Simulation summary

Crystal & Space group & Method & Calculated bandgap energy [eV] & experimental value \\
\hline
red ZnP2 & - & HSE06 & 2.13 & band gap = 2.18 eV (single crystal, 293 K) \\
Mg8Be8PbSn15P32 & P1 & r2SCANh & 1.44 & - \\
α-LiAlO2 & - & an optimally tuned hybrid & 10.25 & - \\
Ga4GeSb2Te & I-42m, no. 121 & HSE06 & 0.91 & - \\
baddeleyite-type TiO2 & P21/c, no. 14 & HSE06 & 3.84 & TiO2 (TiO2(B)): band gap = 3.0 eV (n-type) \\
La2HfO5 & Pnma & HSE06 & 5.59 & - \\
Hf2Sb2N & P-3m1 & revTPSS & 0.00 & - \\
NiCu12Ga3 & Im-3m & r2SCAN & 0.00 & - \\
Lu2MgSiO6 & P21/c, no. 14 & HSE06 & 7.65 & - \\
Ca2YAgTe4 & I4/mmm, no. 139 & HSE06 & 1.13 & - \\
MoO3 & R-3 & HSE06 & 4.22 & MoO3 (orthorhombic layered, Pnma): band gap = 3.0 eV \\
Ca4Ti3O10 & P21/c, no. 14 & HSE06 & 4.04 & - \\